Simulation summary

VSnSe4 (P-3m1)
functional: PBE+D3(BJ)
formation energy per atom: -0.44 eV atom⁻¹

half-Heusler TiNiSn
functional: PET-OMat-S+D3(BJ) (machine-learned potential)
remark: without LO-TO splitting
highest optical phonon frequency at Γ: 260 1/cm
measured: highest zone-centre phonon 255 cm⁻¹ (Raman spectroscopy)

Pb3Ge2Te5 (R-3m, #166), biaxially strained by +2% in the (10-10) plane
functional: PET-OMat-S (machine-learned potential)
energy difference ΔE with respect to the unstrained lattice: 5.193 meV/atom
average in-plane normal stress (+ tensile, − compressive): 1.247 GPa

LiCrPBr (P3m1, #156)
functional: PBE
net spin moment: 0.75 μB per atom